According to HSE06+D3(BJ), 3R-TaSe2 [R3m] (at 2 GPa) has a calculated energy band gap of 0.00 eV. Measurements on TaSe2 (R3m) at ambient pressure find a band gap of 0 eV (a metal, no gap).